{"compound": "YLuSc2O6", "space_group": "P-3m1", "method": "CAM-B3LYP", "calculated band gap [eV]": 8.03}
{"compound": "HfFeNi6", "space_group": "P4/mmm, tetragonal", "system": "ε_[001] = +1%, uniaxial", "method": "AM05", "calculated band gap [eV]": 0.00}
{"compound": "Ca3WO6", "space_group": "Fm-3m, cubic", "system": "at 3 GPa", "method": "HSE03", "calculated band gap [eV]": 3.96, "experimental value": "Ca3WO6 (P21/c) at ambient pressure: band gap = 3.6 eV (powder, diffuse reflectance)"}
{"compound": "SnO2", "space_group": "I4/m", "system": "+3.38% shear strain between [100] and [001]", "method": "GW (G0W0 from r2SCAN)", "calculated band gap [eV]": 3.84, "experimental value": "unstrained SnO2 (tetragonal): band gap = 3.6 eV (bulk value)"}
{"compound": "BaGeAs2O8", "space_group": "C2/m, monoclinic", "system": "(001) plane strained biaxially by +1.6%, remaining dimensions unchanged", "method": "hybrid DFT (HSE06)", "calculated band gap [eV]": 4.77}
{"compound": "Cd4GeSiO8", "space_group": "P2/m, monoclinic", "system": "+2.4% equibiaxial strain in (010)", "method": "GW (G0W0 from PBE)", "calculated band gap [eV]": 1.34}
{"compound": "half-Heusler YNiBi", "system": "+1% equibiaxial strain in (001)", "method": "optB88-vdW", "calculated band gap [eV]": 0.18}
{"compound": "K2VCl5Br", "space_group": "I4mm, tetragonal", "method": "vdW-DF2", "calculated band gap [eV]": 0.00}
{"compound": "stannite Ag2ZnSiSe4", "method": "optPBE-vdW", "calculated band gap [eV]": 0.22}
{"compound": "C2H6Cl5SeTa", "space_group": "Cmc21, orthorhombic", "system": "at 0.5 GPa", "method": "revM11", "calculated band gap [eV]": 8.57}
{"compound": "Gd2CN2O2", "space_group": "P-3m1, trigonal", "system": "-1.6% equibiaxial strain in (0001)", "method": "hybrid DFT (HSE06)", "calculated band gap [eV]": 5.10}
{"compound": "Zn4S2SeTe", "space_group": "Pm", "system": "-2.4% biaxial strain in the (001) plane", "method": "rMS-RPBEl", "calculated band gap [eV]": 0.87}
{"compound": "LiNbO3", "space_group": "P4mm, tetragonal", "method": "DD-RSH-CAM", "calculated band gap [eV]": 4.68, "experimental value": "LiNbO3 (R3c): band gap = 4.0 eV (approximate value)"}
{"compound": "GeCl3", "space_group": "R-3", "method": "evGW0@r2SCAN", "calculated band gap [eV]": 7.13}
{"compound": "Sc4PSeS2", "space_group": "P2/m, monoclinic", "system": "+2% equibiaxial strain in (100)", "method": "DFT (LDA)", "calculated band gap [eV]": 0.00}
{"compound": "SrAu2GeS2Se2", "space_group": "C2, monoclinic", "method": "hybrid DFT (HSE06)", "remark": "doubtful: the cells may differ in a second way, such as a distortion that only some of them made, so their differences needn't come from the stated change", "calculated band gap [eV]": 1.93}
{"compound": "Pd3Ni3Ag2AuGa6", "space_group": "R3, rhombohedral", "method": "DFT (LDA)", "calculated band gap [eV]": 0.00}
{"compound": "CsRb2TcO4", "space_group": "I-4, tetragonal", "method": "DFT (r2SCAN)", "calculated band gap [eV]": 1.28}
{"compound": "ZnAl2SiN4", "space_group": "I-42m, tetragonal", "system": "using the ZnAl2GeN4 cell parameters", "method": "DD-r2SCANH", "calculated band gap [eV]": 5.26}
{"compound": "LaYTa2O8", "space_group": "P2, monoclinic", "system": "applied [010]–[001] shear of +3.6%", "method": "BLYP", "calculated band gap [eV]": 3.99}
{"compound": "Nb3TiGe2Sn2", "space_group": "P3m1, trigonal", "method": "hybrid DFT (HSE06)", "calculated band gap [eV]": 0.00}
{"compound": "AlB2-type MnB2", "system": "applied [1-100]–[0001] shear of +3.38%", "method": "HISS", "calculated band gap [eV]": 0.00, "experimental value": "unstrained MnB2 (P6/mmm): band gap = 0 eV (a metal, no gap)"}
{"compound": "SbOBr", "space_group": "P4/nmm, tetragonal", "system": "+1.5% equibiaxial strain in (001)", "method": "HSE06+D3", "calculated band gap [eV]": 2.25}
{"compound": "MgAu4P2", "space_group": "P42/mnm, tetragonal", "method": "DFT (PBEsol)", "calculated band gap [eV]": 0.00}
{"compound": "TlHgBr3", "space_group": "Pm-3m", "method": "LAK", "calculated band gap [eV]": 0.00}
{"compound": "C28H14Cl2N4", "space_group": "P-1", "system": "+0.75% biaxial strain in the (001) plane", "method": "PBEsol+D3", "remark": "doubtful: the gap is so narrow that the bands may be crossed or inverted", "calculated band gap [eV]": 0.14}
{"compound": "GaAlS3", "space_group": "Cmc21, orthorhombic", "system": "-1.5% equibiaxial strain in (010)", "method": "PBE0", "calculated band gap [eV]": 4.42}
{"compound": "InGaTe2", "space_group": "P3m1, trigonal", "method": "HSE06+D3", "calculated band gap [eV]": 0.98}
{"compound": "Ti2Nb2WRu3", "space_group": "I4mm, tetragonal", "method": "hybrid DFT (HSE06)", "calculated band gap [eV]": 0.00}
{"compound": "beta-InSe", "space_group": "P63/mmc", "system": "+3.6% shear strain between [1-100] and [11-20]", "method": "HSE06+D3", "calculated band gap [eV]": 1.26, "experimental value": "unstrained InSe (P63/mmc): band gap = 1.28 eV"}
{"compound": "BaP2HfO6", "space_group": "R-3m", "system": "on the lattice of BaB2HfO6", "method": "mBEEF", "remark": "doubtful: a control may not isolate what it is meant to, or may not be quite as described", "calculated band gap [eV]": 3.82}
{"compound": "Ag2Al2STe3", "space_group": "P1, triclinic", "method": "DD-r2SCANH", "calculated band gap [eV]": 2.37}